PBEsol predicts that La2Co2AlAs [P4mm] (ε_biax = +1.5% in the (001) plane, all other strains zero) has a magnetic moment per atom of 0.2 μB/atom.
PBEsol gives TiRu [P4/nmm] a lowest zone-center optical phonon frequency (negative if imaginary) of 95.46 cm⁻¹.
MACE-MPA-0 (machine-learned potential) gives MoSi4C5 [P3m1] (+3% uniaxial strain along [0001]) a strain energy E_s of 11.90 meV per atom and a σ (uniaxial, tension positive) of 11.84 GPa.
PET-MAD-S 1.6 (machine-learned potential) predicts that SrBPF10 [P-62m] (remark: without LO-TO splitting) has a highest-frequency Γ mode without LO–TO splitting of 1111 cm⁻¹.
revTPSS gives B2 IrAl [Pm-3m] a V/N of 13 A^3/atom.
PBE gives RbCs4Cl3Br2 [P4/mmm] a computed direct band gap of 4.413 eV.
PBE predicts that AlInGa2O6 [P-3m1] (+1.5% biaxial strain in the (10-10) plane, other dimensions held) has a mean nearest-neighbour distance of 1.999 angstrom, a shortest center-to-vertex distance in the Ga coordination polyhedron of 1.885 angstrom and a maximum first-shell bond length around gallium of 2.050 angstrom.
PBEsol gives In2GaN2As [P3m1] a V/N of 17 A^3/atom.
LDA gives L12 FePt3 [Pm-3m] (remark: not the ground state) a magnetic moment per atom of 1.0 μB/atom. Experimentally, FePt3 (disordered, Fm-3m) has a saturation moment per atom of 1 μB (disordered by plastic deformation, 24.9 at.% Fe).
r2SCAN predicts that NiAs (nickel monoarsenide) [P6_3/mmc] (with the lattice vectors of MnAs) has an average DOS within approximately ±0.2 eV of the Fermi level of 0.572 states/eV per atom, a ⟨v_F⟩ of 5.644 10⁵ m/s and a maximum site-projected spin moment of 0.000 Bohr magnetons.
SevenNet-0 (machine-learned potential) predicts that HfTaO4 [P-4m2] has a bulk modulus of 177 GPa.
MACE-MPA-0 (machine-learned potential) predicts that Mg4TeSSe2 [Pm] has a lowest zone-center optical phonon frequency (negative if imaginary) of 48.31 cm⁻¹.
r2SCAN predicts that Li2HN [R3m] has a cell parameter a of 3.561 angstrom, a c-axis length of 8.974 angstrom, a theoretical density of 1.461 g cm⁻³ and a mean nearest-neighbour distance of 1.457 angstrom. In experiments on Li2HN (phase not stated), the density is 1.48 g/cm³.
rigid-ion Morse (force field) gives Ba2SnTiO6 [P4/mmm] (optimization started from an orthorhombic Pmmm cell) an E − E(P4/mmm) of 0.00 meV per atom.
PBEsol gives Pb2ScTaO6 (lead scandium tantalum oxide) [Amm2] a lowest zone-center optical phonon frequency (negative if imaginary) of 44.36 cm⁻¹, an ε_∞ (isotropic average) of 6.248 and a long-wavelength refractive index n_∞ averaged over polarisation directions of 2.500. As measured, Pb2ScTaO6 (perovskite) has a refractive index of 2.489 (single crystal, at 590 nm, prism critical angle).
PBEsol predicts that ZnAuInO4 [R3m] has an average DOS within approximately ±0.2 eV of the Fermi level of 0.239 states/eV per atom.
PET-OMat-S (machine-learned potential) gives Co5Al2Cu [P3m1] a formation energy per atom of -0.1 eV/atom.
PBE predicts that a free-standing 2D crystal of Cd2AsCl (remark: doubtful: the k-mesh, or the interpolation on it, may be too coarse) has a lowest zone-center optical phonon frequency (negative if imaginary) of 35.49 cm⁻¹.
PBEsol gives NiFeOS [R3m] (remark: doubtful) a formation energy per atom of -0.5 eV/atom.
SevenNet-0 (machine-learned potential) predicts that CuO [F-43m] has a V/N of 12 A^3/atom. When CuO (C2/c) is measured, the volume is 10.13 Å³/atom (diffraction).
PBEsol gives AuCu5Sn6 [P-3m1] (+1.5% strain applied along the [0001] axis) a V/N of 19 A^3/atom.
HSE03 predicts that NaBr (sodium bromide) [Fm-3m] (with the lattice vectors of AgBr) has a computed band gap of 5.7 eV. As measured, unstrained NaBr (Fm-3m) has a band gap of 7.1 eV.
GW (G0W0 from PBE) gives YScO3 [P3m1] (at 4.5 GPa) a computed direct band gap of 6.018 eV.
SCAN gives Ti2TaWN4 [P3m1] ((0001) plane strained biaxially by -1.5%) an average DOS within approximately ±0.2 eV of the Fermi level of 0.378 states/eV per atom.